With OFR2, we obtain for γ-CuBr a unit-cell edge length a of 5.587 Å. Experiment gives it a = 5.69 Å (γ, cubic).
With revPBE, we obtain for foordite (SnNb₂O₆) a unit-cell edge length a of 17.472 Å, a lattice parameter b of 4.954 Å, a cell parameter along the c axis of 5.740 Å and a beta of 92.49 degrees. Measurements on SnNb2O6 (C2/c) find a = 17.12 Å (film, 20 nm, X-ray diffraction, on the paper's own axes).
With revPBE+D3, we obtain for KAsSe₂ (Cc, #9) a unit-cell edge length a of 7.652 Å, a lattice parameter b of 10.229 Å, a cell parameter along the c axis of 12.576 Å and a beta of 108.73 degrees.
With LAK, we obtain for PtHg2 (P4/mmm) a unit-cell edge length a of 4.926 Å and a cell parameter along the c axis of 3.039 Å. Measurements on PtHg2 (P4/mmm) find a = 4.675, c = 2.918 Å (PtHg2 type, tetragonal).